Computed values

r2SCAN gives α-MoSi2 a share of sunlight that a flat surface absorbs of 56 %, a plasmonic quality −ε1/ε2 at 633 nm of 0.00, a reflectance at 633 nm of 44 %, a contrast of the reflectance between polarisations at 633 nm of 9 points and a ratio of the second-greatest to the greatest of the three principal plasma energies of 0.82. HSE06 predicts that Pb3Bi2Se6 (R-3m) has a calculated least direct gap of 0.86 eV. DD-r2SCANH with spin-orbit coupling gives SnPO3F (P1) an excess of the least direct gap over the band gap by DD-r2SCANH of 0.00 eV. HSE06, on the structure from r2SCAN+rVV10 gives Ba4PtSe3 (Pm-3m) an electronic permittivity in HSE06 of 5.57. HSE06+D3 predicts that SbTeI (R3m) has a calculated least direct gap of 1.05 eV, a density of 6.14 g/cm³ and an energy above competing phases of 21 meV/atom. Experimentally, SbTeI (orthorhombic) has a density of 5.96 g/cm³ (X-ray density). HSE06 gives BeAl2S4 (I-42m) a calculated band gap of 4.00 eV. r2SCAN predicts that CaZn2Ge2 (I4/mmm) has a share of sunlight that a flat surface absorbs of 48 %, a plasmonic quality −ε1/ε2 at 633 nm of 0.00, a reflectance at 633 nm of 52 % and a share of daylight that a film 10 nm thick passes of 17 %. vdW-DF-cx predicts that BiClF2 (Cm) has a formation energy of -1.94 eV/atom. r2SCAN+rVV10 gives RbF2 (I4/mmm) a density of 3.67 g/cm³, an energy above competing phases of -45 meV/atom and a cohesive energy of 2.95 eV/atom. r2SCAN predicts that Li5SbO5 (C2/m) has a calculated least direct gap of 4.21 eV. r2SCAN+rVV10 gives ThOsBe (P4/nmm) a volume of 18.3 Å³/atom. DD-r2SCANH with spin-orbit coupling gives cotunnite-type BaI2 an excess of the least direct gap over the band gap by DD-r2SCANH of 0.00 eV. r2SCAN predicts that KBC4N4 (I41/a) has a density of 1.48 g/cm³, an energy above competing phases of 403 meV/atom and a cohesive energy of 5.69 eV/atom. Measurements on it find a density of 1.479 g/cm³ (tetragonal, calculated from X-ray cell). linear response in PBEsol gives ScZnAl (Imma) an electron-phonon coupling λ of 0.36. r2SCAN gives MgMoB4 (P6/mmm) a density of 5.00 g/cm³, a cohesive energy of 5.66 eV/atom and a states at Fermi level of 0.161 per eV per atom. PBEsol gives AlB2-type ThAl2 a density of 6.95 g/cm³ and a states at Fermi level of 0.20 per eV per atom. Measurements on it find a density of 6.85 g/cm³ (AlB2 type, powder, X-ray density). r2SCAN+rVV10 gives ScRe2 (P63/mmc) a net magnetic moment of 0.00 μB/atom. PBEsol with the coupling to phonons predicts that Ra2Pt (Fd-3m) has a Sommerfeld coefficient γ of 6.99 mJ/(mol K²). r2SCAN gives NiPtZn2 (P4/mmm) a density of 12.30 g/cm³, a cohesive energy of 3.76 eV/atom and a states at Fermi level of 0.294 per eV per atom. r2SCAN predicts that NaVO3 (R-3) has a formation energy of -2.45 eV/atom. In experiments on NaVO3 (C2/c), the formation enthalpy is -1148 kJ/mol (298 K, Barin's thermochemical tables). r2SCAN+rVV10 gives Tl3BS3 (P2_1/m) a density-of-states mass of the electrons of 0.63 mₑ, an electron mass in the lightest direction of 0.21 mₑ, an electron mass in the heaviest direction of 1.04 mₑ, an electrons' distance to the next band at their edge of 0.87 eV, a density-of-states mass of the holes of 1.10 mₑ and a hole mass in the lightest direction of 0.41 mₑ. r2SCAN+rVV10, averaged at 300 K predicts that Tl2SeO3 (P321) has a mean hole mass of 0.77 mₑ. DD-r2SCANH with spin-orbit coupling gives KIO3 (R3c) a calculated band gap of 5.19 eV. In the lab, KIO3 (P1) shows an optical gap of 4.02 eV (single crystal, 298 K, optical absorption edge). r2SCAN, of the electrons alone, at long wavelengths predicts that K2AgBiCl6 (R3) has a birefringence of 0.012 and a refractive index of 1.892. r2SCAN+rVV10 predicts that Na2PdSn3 (P4/mmm) has a width of the hyperbolic range of photon energy of 0.31 eV, a chroma C* of 1, a lightness L* of 81, a redness a* of 1, a yellowness b* of -1 and a least plasma energy over polarisations of 2.43 eV. r2SCAN gives BaSrCd2S4 (Pmc2_1) a density of 4.64 g/cm³, an energy above competing phases of 41 meV/atom and a cohesive energy of 3.82 eV/atom. r2SCAN predicts that LuMgF5 (C2/c) has a formation energy of -4.11 eV/atom. G0W0 with spin-orbit coupling gives HgCrO4 (Pmn2_1) a calculated band gap of 3.58 eV. r2SCAN predicts that Lu2TcAg (P4/mmm) has a formation energy of -0.24 eV/atom. HSE06 predicts that AlSnF5 (P4) has a calculated least direct gap of 5.55 eV and a calculated band gap with spin-orbit coupling of 5.29 eV. derived from strained cells' stresses (r2SCAN+rVV10) predicts that CaCd2Sb2 (P-3m1) has a speed of longitudinal sound of 3.6 km/s. r2SCAN+rVV10 gives Lu2ZnSe4 (Fd-3m) a density of 6.86 g/cm³, an energy above competing phases of 29 meV/atom and a cohesive energy of 4.80 eV/atom.